DFT results

[PBEsol] N2NbTi (P4/mmm): enthalpy of formation = -1.58 eV atom⁻¹
[SevenNet-0 (machine-learned potential)] F6K2PbSn (P4/mmm) (remark: without LO-TO splitting): highest optical phonon frequency at Γ = 362 cm^-1
[PBEsol] ordered Sn0.5Ge0.25Si0.25 (Pmm2), -2.25% axial strain in the [100] direction (remark: doubtful): density of states within about 0.2 eV of the Fermi energy = 0.097 states/eV per atom
[LDA] ordered SnS1.5Se0.5 (P3m1), (11-20) biaxial strain, ε_∥ = +3%, ε_⊥ = 0: calculated smallest valence-to-conduction band gap at the same k-point = 0.827 eV
[PBE] GeN2Zn (R3m), under biaxial strain of +0.8% in the (0001) plane: lowest optical phonon frequency at Γ (imaginary shown as negative) = 123.4 cm^-1
[PBE] Ba4NaOSb3 (I4/mcm): m_h* (harmonic average over directions) = 0.704 m_0
[EAM (force field)] Ti2PdAu (Pmm2), +1.5% uniaxial strain along [001], other dimensions held: elastic strain energy = 1.940 meV atom⁻¹, σ (uniaxial, tension positive) = 2.333 GPa
[PET-MAD-S 1.6 (machine-learned potential)] Bi2MgSn (R3m): shear modulus (VRH average) = 10.11 GPa, Young's modulus (Voigt–Reuss–Hill average) = 27.18 GPa, c11 = 55.35 GPa, c12 = 31.44 GPa, c13 = 17.25 GPa, c33 = 34.20 GPa
[optB88-vdW] InLiO (Pma2): enthalpy of formation = -1.36 eV atom⁻¹
[HSE06@PBE] MgPbSSe (R3m): calculated smallest valence-to-conduction band gap at the same k-point = 2.766 eV
[PET-OMat-S (machine-learned potential)] t-HfO2, +1% axial strain in the [001] direction: lowest optical phonon frequency at Γ (imaginary shown as negative) = 47.23 cm^-1
[PBEsol] brannerite-type ZnV2O6 (C2/m), -2.4% biaxial strain in the (001) plane: calculated E_g = 2.31 eV; vs measured: unstrained ZnV2O6 (C2/m): band gap = 2.09 eV (powder, diffuse reflectance)
[EAM (force field)] Co2CuTi (P3m1) (remark: without LO-TO splitting): highest optical phonon frequency at Γ = 309 cm^-1
[r2SCAN] AlO6Sc2Ti (P4/mmm): cell volume per atom = 10.3 A^3/atom
[PBE+D3(BJ)] SSeSn (P21/m), under biaxial strain of -0.8% in the (100) plane: cell volume per atom = 23.9 A^3/atom
[PBEsol] FeHSe2 (Pnnm), under biaxial strain of +1.6% in the (001) plane: lattice parameter along the a axis = 5.284 Å, unit-cell edge length b = 5.888 Å, length of lattice vector c = 3.575 Å, density ρ = 6.412 g/cm^3, mean NN distance = 1.879 Å, minimum first-shell distance around Se = 1.714 Å
[PBEsol] FeMnNiPt (P3m1) (remark: doubtful): cell volume per atom = 11.8 A^3/atom
[PBE] ordered Hf0.5Ti0.5Te3, 2D form (remark: doubtful: it includes the strain energy of another functional's geometry): enthalpy of formation = -0.54 eV atom⁻¹
[HSE06] WS2, sheet, -1% biaxial strain in its plane: IP = 6.16 eV
[HSE06] Mg2O4Si (P-3m1): calculated E_g = 4.57 eV; vs measured: Mg2O4Si (forsterite, Pnma): band gap = 8.8 eV (298 K, approximate value)
[PBEsol] BaCaNb2O6 (Fm-3m): density of states within about 0.2 eV of the Fermi energy = 0.251 states/eV per atom, shear modulus (VRH average) = 85.17 GPa, Young's modulus (Voigt–Reuss–Hill average) = 222.3 GPa, c11 = 369.5 GPa, c12 = 100.5 GPa, c44 = 62.19 GPa
[PBE+D3(BJ)] InGaS2 (P63mc): m_h* (harmonic average over directions) = 0.312 m_0
[PBE+D3(BJ)] S6SnTi2 (P-3m1): enthalpy of formation = -1.10 eV atom⁻¹
[r2SCAN] SSeW (R3m): calculated smallest valence-to-conduction band gap at the same k-point = 1.934 eV; vs measured: SSeW (alloy, P63/mmc): optical gap = 1.77 eV (1 layer, micro-photoluminescence peak)